Benchmark for C18H14O2S2 (P-1)

### Volume
| source | value | notes |
|---|---|---|
| HSE06+D3 | 10.56 Å³/atom | calculated |
| r2SCAN+D3(BJ) | 10.2 Å³/atom | calculated |
| PET-MAD-S 1.6+D3(BJ) (machine-learned potential) | 10.28 Å³/atom | calculated |
| optB88-vdW | 9.96 Å³/atom | calculated |
| rVV10 | 10.22 Å³/atom | calculated |
| r2SCAN+rVV10 | 10.1 Å³/atom | calculated |
| SevenNet-l3i5+D3(BJ) (machine-learned potential) | 9.799 Å³/atom | calculated |
| CHGNet 0.3.0+D3(BJ) (machine-learned potential) | 10.02 Å³/atom | calculated |
| HSE06+D3(BJ) | 10.4 Å³/atom | calculated |
| r2SCAN+D3(BJ)-ATM | 10.32 Å³/atom | calculated |
| lab | 10.94 Å³/atom | 293 K, diffraction |